| formula | symmetry | case | theory | result | experiment |
|---|---|---|---|---|---|
| HfTa2C3 | C2/m | zirconium substituting for tantalum (Zr(Ta)), 1 in every 10 substituted | r²SCAN | substitutional energy -0.71 eV | - |
| Li7Sn2 | Cmmm | - | GGA-PBEsol | volume 17.2 Å³ per atom | volume 17.84 Å³/atom (diffraction) |